Computed values

1. Ag2 Ba4 Ga1 [R-3m, no. 166]: rev-vdW-DF2 density of states within about 0.4 eV of the Fermi energy 0.831 states/eV per atom
2. Cd1 In2 O4 [I41/amd, no. 141], Cd-site As, 1 out of 4: LDA (remark: doubtful: it includes the strain energy of another functional's geometry) energy of substitution 2.04 eV
3. Ge1 Rh1 Zr1 [Pnma, no. 62]: r²SCAN calculated energy gap 0.00 eV
4. Au2 P1 Rb1 Se4(010) surface [I222, no. 23], slab thickness = 16.0 Å: GAM IP 5.09 eV
5. B-V2O5, vanadium-site Rh, dopant: Rh, 25%: optB88-vdW calculated widest band gap in the vicinity of the Fermi level 0.911 eV, calculated energy gap between occupied and unoccupied states 0.000 eV [measured: undoped V2O5 (orthorhombic alpha-V2O5, Pmmn): optical gap 2.47 eV (powder, UV-Vis absorption)]
6. Pd3 Pt1 W2(110) surface [Pmm2, no. 25], slab thickness = 4.5 Å: r²SCAN+SOC density of states within about 0.2 eV of the Fermi energy 0.764 states/eV per atom
7. Ag2 Cu4 Ni1 [I4mm, no. 107]: HSE06 calculated energy gap 0.00 eV
8. Al4 Co10 Ni1 Pt1 [Imm2, no. 44]: SevenNet-l3i5 (machine-learned potential) G_VRH 45.54 GPa, E_Hill 126.6 GPa, largest normal-mode wavenumber at the simulation cell's Brillouin-zone center 336.2 cm-1, mixing enthalpy with respect to Amm2 Co5NiAl2 and Amm2 Co5PtAl2 3.496 meV atom⁻¹, Poisson's ratio (Voigt–Reuss–Hill average) 0.390, aggregate compressional wave velocity VP 5.475 km/s
9. Pt1 S3 Te1 Zr1 [P3m1, no. 156], neutral S antisite on the Te site, 24-atom supercell, elemental reference states: r²SCAN (remark: doubtful: it includes the strain energy of another functional's geometry) ΔEf -0.40 eV
10. HfCoSi3 [Cmmm]: PBEsol volume per atom 14.5 Å^3/atom
11. LuSc3Ge4 [Cm]: PET-OMat-S (machine-learned potential) formation enthalpy -0.82 eV per atom
12. Pt2AgGe [C2/m]: PET-OMAD-S (machine-learned potential) volume per atom 15.6 Å^3/atom
13. B3 Ir2(10-10) surface [P63/mmc, no. 194], slab thickness = 5.4 Å: HSE12 (remark: doubtful) work function 5.34 eV
14. Ag2Se [Pnma], (100) surface, 10.5 Å film: TM (remark: doubtful: the cells may differ in a second way, such as a distortion that only some of them made, so their differences needn't come from the stated change) electron affinity χ 4.72 eV
15. La2 Ni1 Ru3 [R-3m, no. 166], neutral Ni vacancy, 24-atom supercell: r²SCAN+rVV10 density of states within about 0.4 eV of the Fermi energy 0.843 states/eV per atom
16. C1 I2 Y2 [R-3m, no. 166], 2D slab, thickness 1 layer: HSEsol calculated energy gap 1.14 eV
17. eulytite (Bi4Si3O12), Bi-site Cu, 1 out of 8: r²SCAN M_tot per cell 2 Bohr magnetons, maximum atom-resolved spin moment 0.918 Bohr magnetons
18. Sc2 Y3(11-20) surface [R-3m, no. 166], slab thickness = 5.1 Å: r²SCAN mean NN distance 3.221 angstrom, film thickness t from the outermost nuclear positions 3.402 angstrom, minimum interatomic distance 2.953 angstrom
19. Au1 Co1 N1 Ni2 [P4/mmm, no. 123], Co-site Sn, 1 out of 6: PBEsol density of states within about 0.4 eV of the Fermi energy 1.019 states/eV per atom, spin polarization near the Fermi level -37.48 %, M_tot per cell 7.428 Bohr magnetons, maximum atom-resolved spin moment 1.223 Bohr magnetons
20. N8 Nb3 Ti5 [P-1, no. 2]: AM05 density of states within about 0.4 eV of the Fermi energy 0.449 states/eV per atom
21. Ac2FeN3 [Immm], P substituting for N (next to 2 Fe), 1 in 18: MACE-MPA-0 (machine-learned potential) energy of substitution 0.99 eV
22. Co5 Pd1(10-10) surface [P-3m1, no. 164], slab thickness = 6.6 Å: HISS calculated energy gap 0.00 eV
23. Co1 Ir1 Mn6 [P-6m2, no. 187], neutral Co antisite on the Mn site (site 2 of 2), 24-atom supercell: TASK density of states within about 0.4 eV of the Fermi energy 0.991 states/eV per atom
24. Ag1 Sr1 Te3 V1 [P21/m, no. 11]: PBEsol+DMFT maximum PM-phase persistent d-shell moment 2.532 Bohr magnetons, largest instantaneous d-shell magnetic moment 2.835 Bohr magnetons
25. Rh2 Ru1(001) surface [I4/mmm, no. 139], slab thickness = 5.7 Å: HSE06 work function 4.55 eV
26. Mg1 Te3 Zn2(010) surface [Cc, no. 9], slab thickness = 6.6 Å: PET-OMat-S (machine-learned potential) E_surf 0.29 J/m2
27. InAlSe2 [P-1], (010) surface, 20.2 Å film: PBEsol calculated energy gap 0.83 eV
28. Mo1 Ru2(0001) surface [P63/mmc, no. 194], slab thickness = 13.0 Å: PBEsol calculated energy gap 0.00 eV
29. Zr2TiRuN4 [P21/m], (010) surface, 6.4 Å film: r²SCAN E_surf 2.40 J/m2
30. Co2 Fe1 Ga1 [Fm-3m, no. 225]: TM density of states within about 0.4 eV of the Fermi energy 0.343 states/eV per atom, spin polarization near the Fermi level 26.11 %, maximum atom-resolved spin moment 2.746 Bohr magnetons
31. As1 Cd1 I1 Sr1 [R-3m, no. 166], 2D slab, thickness 1 layer: HSE06+D3 electron affinity χ 4.47 eV
32. Si3 Ta5 [Fmmm, no. 69], Ta-site In (11-fold site), 1 out of 20: TM (remark: doubtful: it includes the strain energy of another functional's geometry) energy of substitution 2.83 eV